First-principles data

[PBE] Ba3HfO9Zr2 in P4/mmm: volume = 15.1 Å³/atom
[PET-MAD-S 1.6 (machine-learned potential)] rock-salt VC in Fm-3m, at 5 GPa: volume = 8.7 Å³/atom; vs experiment: VC (Fm-3m) at ambient pressure: volume = 9.14 Å³/atom (diffraction)
[PBE] CSi4 in C2: volume = 15.7 Å³/atom
[r2SCAN+D3(BJ)] BrClK2 in R-3m, +1% biaxial strain in the (0001) plane: volume = 32.9 Å³/atom
[PET-MAD-S 1.6 (machine-learned potential)] La3NbO7 in Cmcm: volume = 14.9 Å³/atom; vs experiment: volume = 15.01 Å³/atom (diffraction)
[PBEsol] Hf2N2O in I4/mmm (remark: doubtful): volume = 17.0 Å³/atom
[PET-OMAD-S (machine-learned potential)] Al2AuCu in P-3m1: volume = 16.5 Å³/atom
[PBE] Co12Fe5Y2 in R-3m: volume = 12.9 Å³/atom
[PBEsol] MoO6W in P4/mmm, at 2.5 GPa: volume = 13.6 Å³/atom
[GFN1-xTB (tight binding)] Ag2BrCl in R-3m, -1.5% biaxial strain in the (0001) plane: volume = 23.3 Å³/atom
[SevenNet-l3i5 (machine-learned potential)] O5Pb3V in I4/mcm (remark: doubtful: it relaxed to a cell whose proportions differ from the given one's by over 8%): volume = 16.0 Å³/atom
[Stillinger-Weber (force field)] CdSeTeZn in I212121: volume = 28.0 Å³/atom
[PBE] Cu2OSe in P-4m2, -0.8% biaxial strain in the (001) plane: volume = 15.4 Å³/atom
[CHGNet 0.3.0 (machine-learned potential)] Ga3NO3 in R-3m, -1% uniaxial strain along [11-20]: volume = 10.6 Å³/atom
[PW91] AlO6Sr2Ta in P4/mmm: volume = 12.4 Å³/atom
[PET-MAD-S 1.6 (machine-learned potential)] MgO3Zn2 in I-4m2, +1% biaxial strain in the (100) plane: volume = 11.9 Å³/atom
[SevenNet-l3i5+D3(BJ) (machine-learned potential)] AlIn2O6Sc in R3, R3 order with 46% unlike pairs: volume = 11.4 Å³/atom
[PBEsol] O6Si2Ti in C222: volume = 15.9 Å³/atom
[SevenNet-0 (machine-learned potential)] rock-salt CNb, +0.8% biaxial strain in the (001) plane: volume = 11.6 Å³/atom; vs experiment: unstrained CNb (Fm-3m): volume = 11.16 Å³/atom (diffraction)
[PBEsol] Mg4Ni3 in C2/m, -1.5% biaxial strain in the (001) plane: volume = 15.7 Å³/atom
[PBEsol] Gd2O3 in P6/mmm: volume = 19.1 Å³/atom; vs experiment: Gd2O3 (Ia-3): volume = 15.70 Å³/atom (diffraction)
[r²SCAN] Ga2InN3 in I-4m2, +2% biaxial strain in the (001) plane: volume = 12.9 Å³/atom
[LDA] Bi2Cd2Se5 in P-3m1: volume = 24.8 Å³/atom
[PET-OMat-S (machine-learned potential)] BaCr2O6Sr in Fm-3m, +1% biaxial strain in the (001) plane: volume = 12.2 Å³/atom